Computed values

Q: What does PBE give for ZrWC (P3m1)?
A: The atomic volume is 14.4 Å3/atom.

Q: What does rigid-ion Morse (force field) give for SnGe2SiO8 (Imm2) (+3% biaxial strain in the (100) plane)?
A: The atomic volume is 10.1 Å3/atom.

Measurements on Si (Fd-3m) find a volume of 20.02 Å³/atom (300 K, diffraction).
Q: What does PET-OMat-S (machine-learned potential) give for beta-tin silicon?
A: The atomic volume is 15.3 Å3/atom.

In experiments on SrPb3 (P4/mmm), the volume is 30.84 Å³/atom (diffraction).
Task: estimate the PET-OMAD-S (machine-learned potential) result for SrPb3 (Pm-3m, cubic).
Answer: atomic volume 30.2 Å3/atom

Q: What does PBEsol give for Co3PdNi2 (P3m1)?
A: The atomic volume is 11.3 Å3/atom.

Task: estimate the PBEsol result for CoNiSi2 (Pmc21) (-2.4% biaxial strain in the (001) plane).
Answer: atomic volume 11.3 Å3/atom

Q: What does PBE+D3(BJ) give for W3MoS6Se2 (P3m1, trigonal) (+1.5% uniaxial strain along [11-20])?
A: The atomic volume is 18.1 Å3/atom.

Q: What does RPBE give for InGa2As3 (I-4m2)?
A: The atomic volume is 26.9 Å3/atom.

Measurements on BaFBr (P4/nmm) find a volume of 25.20 Å³/atom (diffraction).
Task: estimate the PBEsol result for PbFCl-type BaFBr.
Answer: atomic volume 24.9 Å3/atom

Q: What does r2SCAN give for CuAu-ordered Al0.5Ga0.5As?
A: The atomic volume is 22.8 Å3/atom.

As measured, unstrained Se (P3121) has a volume of 26.10 Å³/atom (diffraction).
Task: estimate the r2SCAN+D3(BJ) result for trigonal selenium (P3_221, trigonal) (+1% biaxial strain in the (0001) plane).
Answer: atomic volume 27.0 Å3/atom

Q: What does PET-OMAD-S (machine-learned potential) give for defect chalcopyrite mercury gallium selenide?
A: The atomic volume is 25.3 Å3/atom.

Q: What does BLYP+D3(BJ) give for Sr6SnGeO2 (Imm2, orthorhombic)?
A: The atomic volume is 25.9 Å3/atom.

Task: estimate the PET-OMat-S+D3(BJ) (machine-learned potential) result for BiSb3S2Te4 (R3m, rhombohedral) (+2.4% biaxial strain in the (001) plane).
Answer: atomic volume 30.1 Å3/atom

Task: estimate the PET-OMAD-S (machine-learned potential) result for Mg2PbSe2S (Cmc2_1, orthorhombic).
Answer: atomic volume 28.0 Å3/atom

Task: estimate the PET-OMAD-S (machine-learned potential) result for ordered AlAs0.75P0.25 (P-43m, cubic).
Answer: atomic volume 22.2 Å3/atom

Task: estimate the PBEsol result for W2Nb2Si3Ge (Pmm2, orthorhombic).
Answer: atomic volume 15.3 Å3/atom

Task: estimate the PBEsol result for CeYCo6B4 (P6/mmm).
Answer: atomic volume 10.6 Å3/atom

Q: What does r2SCAN give for Pb5SSe4 (Immm) (+3.6% uniaxial strain along [001])?
A: The atomic volume is 29.3 Å3/atom.

Task: estimate the r2SCAN result for Sr2HfTiO6 (Amm2) (+2.4% uniaxial strain along [100]).
Answer: atomic volume 13.2 Å3/atom

Q: What does LDA give for InAu2N (P4/mmm, tetragonal)?
A: The atomic volume is 21.5 Å3/atom.

Task: estimate the LDA result for Janus SnSSe (P3m1).
Answer: atomic volume 23.4 Å3/atom

As measured, Sr2MgMoO6 (P-1) has a volume of 12.27 Å³/atom (diffraction).
Task: estimate the PET-OMat-S (machine-learned potential) result for strontium magnesium molybdate (Sr2MgMoO6) (Fm-3m, cubic).
Answer: atomic volume 12.7 Å3/atom

Task: estimate the PET-MAD-S 1.6 (machine-learned potential) result for AlGaHfMoO8 (Cm) (+2.4% biaxial strain in the (010) plane).
Answer: atomic volume 12.7 Å3/atom

In experiments on unstrained NbBr4 (C2/m), the volume is 28.93 Å³/atom (298 K, diffraction).
Q: What does LDA give for niobium tetrabromide (NbBr4) (C2/m, monoclinic) (+4.5% biaxial strain in the (100) plane)?
A: The atomic volume is 27.1 Å3/atom.

Measurements on GeP3 (R-3m) at ambient pressure find a volume of 17.81 Å³/atom (diffraction).
Q: What does PBE give for GeP3 (R-3m) (at 2 GPa)?
A: The atomic volume is 17.6 Å3/atom.

Task: estimate the PBEsol result for YAl2N3 (Cmc2_1, orthorhombic) (-1% uniaxial strain along [010]).
Answer: atomic volume 12.3 Å3/atom

Task: estimate the MACE-MPA-0 (machine-learned potential) result for Zn2GeSiN4 (P2_1, monoclinic).
Answer: atomic volume 11.2 Å3/atom

Q: What does MACE-MPA-0 (machine-learned potential) give for In2Al3As4Sb (R3m, rhombohedral) (-0.8% uniaxial strain along [11-20])?
A: The atomic volume is 26.8 Å3/atom.

Task: estimate the LDA result for W3Ni2Al4 (C222, orthorhombic).
Answer: atomic volume 13.7 Å3/atom

Measurements on Mg2Pb (Fm-3m) at ambient pressure find a volume of 26.38 Å³/atom (293 K, diffraction).
Task: estimate the PET-OMat-S (machine-learned potential) result for Mg2Pb (Fm-3m) (at 6 GPa).
Answer: atomic volume 24.1 Å3/atom

Task: estimate the LDA result for Sb3AsSe3 (R3m) (+1.2% uniaxial strain along [1-100]).
Answer: atomic volume 28.0 Å3/atom